B3 zinc(II) oxide
functional: r²SCAN
atomic volume: 11.9 A^3/atom
experiment: ZnO (P63mc): volume = 11.90 Å³/atom (298 K, diffraction)

double perovskite barium nickel tungstate
functional: r²SCAN
maximum local spin moment: 1.664 μ_B
experiment: ordered moment = 2.3 μB (perovskite, for Ni, neutron diffraction)

Ga2NAs in No. 156
functional: GGA-PBEsol
atomic volume: 17.0 A^3/atom

indium(III) phosphate in No. 152
functional: GGA-PBEsol
atomic volume: 14.0 A^3/atom
experiment: InPO4 (Cmcm): volume = 11.75 Å³/atom (diffraction)

B2S2Te in No. 109, at 1.5 GPa
functional: GGA-PBE
theoretical band gap Eg: 1.84 eV

rock-salt strontium telluride in No. 225, biaxial ε∥ = +1.6%, (001) plane
functional: r²SCAN
atomic volume: 38.8 A^3/atom

Ti4C3N in No. 221, +1.5% strain applied along the [001] axis
functional: DFT-LDA
atomic volume: 9.6 A^3/atom

Fe9Co5Ni2 in No. 123, -3.6% strain applied along the [100] axis
functional: GGA-PBEsol
net spin moment: 2.11 μ_B/atom

rhombohedral molybdenum disulphide, +1.2% strain applied along the [11-20] axis
functional: GFN1-xTB (tight binding)
remark: doubtful: it relaxed to a cell whose proportions differ from the given one's by over 8%
theoretical band gap Eg: 0.99 eV

zinc-blende ZnSe in F-43m, -1.5% biaxial strain in the (001) plane
functional: GW (G0W0@PBEsol)
theoretical Eg^dir: 2.065 eV
experiment: unstrained ZnSe (F-43m): band gap = 2.7 eV (bulk)

GeBiSbTe4 in No. 10
functional: PET-OMat-S (machine-learned potential)
Hill shear modulus: 12.53 GPa
E_VRH: 33.52 GPa

ordered Sc0.5In0.5N in No. 123, using the ScGaN2 cell parameters
functional: SevenNet-0 (machine-learned potential)
remark: without LO-TO splitting
top zone-centre optical mode: 528 cm⁻¹